DFT results

Formula  Symmetry  Case  Method  Average volume per atom [Å^3/atom]  experiment
TaNbS5  Imma  at a pressure of 1 GPa  DFT-PBE  24.6  -
Ta2O5  C2/m  -  PET-OMat-S (machine-learned potential)  18.6  Ta2O5 (Pmmm): volume 12.73 Å³/atom (diffraction)
ScAl2N3  P63mc  -  DFT-r2SCAN  11.7  -
GeSi3O8  Immm  under biaxial strain of -1.5% in the (001) plane  PET-MAD-S 1.6 (machine-learned potential)  8.0  -
CaMg2AsBi  P3m1  -  PET-OMat-S+D3(BJ) (machine-learned potential)  25.8  -
Si2GeSn  R3m  -  DFT-PBE  24.9  -
Ba3Zr2SnO9  Cmmm  at a pressure of 10 GPa  DFT (LDA)  13.5  -
LaLuO3  P3m1  -  revTPSS  14.4  -